In the lab, bulk LiAlSe2 (Pna21) shows a band gap of 3.6 eV (powder, optical band gap). We ran HSEsol on the (110) surface of LiAlSe2 (I-42d) (6.2 Å film) and found that its theoretical smallest direct gap is 3.289 eV.
We ran HSE06 on the (100) WCoNi2 surface (I4/mmm) (5.2 Å slab) (remark: doubtful: the cells may be in different spin or electronic states, so their differences needn't come from the stated change) and found that its work function is 4.66 eV.
When the (010) Pt5NiGe3 surface (Amm2) (11.5 Å slab) is calculated with HISS (remark: doubtful: it includes the strain energy of another functional's geometry), the surface energy is 1.52 J/m².
When Ni3Sn2Sb (Cmcm) is calculated with MACE-MPA-0 (machine-learned potential) (remark: without LO-TO splitting), the top optical phonon is 250 cm⁻¹.
When a neutral Ti vacancy in AgCrTiS4 (P2/m) (28-atom cell, from the pure elements) is calculated with PET-OMat-S (machine-learned potential), the defect formation energy is 5.18 eV.
When Bi at the S position (4-fold site) in Li5PS4Cl2 (Amm2) (6.25% Bi-doped) is calculated with PBEsol, the lattice constant a is 7.209 Å, the lattice constant b is 10.41 Å, the lattice constant c is 5.968 Å, the mean distance from the doped site to its nearest neighbour is 2.560 Å and the change in volume per atom is 2.086 %.
When a 2D sheet of TaMo4Se10 (P1) (1 monolayer) is calculated with HSE06+D3(BJ), the work function is 5.74 eV.
We ran r²SCAN on the (010) Ti3Pt2PdZn2Al surface (Amm2) (12.8 Å slab) and found that its surface energy is 2.26 J/m².
When a (110)-oriented slab of RuPdGa2 (≈9-Å-thick layer) is calculated with HSE06 (remark: doubtful), the work function is 4.79 eV.
When U2Co2Al (P4/mbm) is calculated with LDA, the density of states within about 0.2 eV of the Fermi level is 1.676 states/eV per atom.
When Cs2K2HgSb2 (R-3m) is calculated with HISS, the theoretical smallest direct gap is 1.583 eV and the hole mass (harmonic mean over directions) is 1.198 m_e.
We ran PBEsol on the (110) Ta2WMo3N4 surface (P4mm) (4.2 Å slab) and found that its density of states within about 0.2 eV of the Fermi level is 0.895 states/eV per atom.
When Co2Cu3 (C2/m) is calculated with PBEsol, the density of states within about 0.4 eV of the Fermi level is 0.784 states/eV per atom, the spin polarisation near the Fermi level is -50.98 % and the largest spin moment on one atom is 1.500 μB.
We ran r²SCAN on Nb at the Hf position in HfRu2FeC (P2/m) (1 of 6 replaced) and found that its substitution energy is 1.26 eV.
When As substituting for S (site 2 of 10) in Hf2Zr2VS10 (P3m1) (1 in 30) is calculated with r²SCAN+D3(BJ), the substitution energy is 3.09 eV.
We ran LDA on the (001) Ru2GeSi surface (P21) (4.8 Å slab) and found that its work function is 4.93 eV.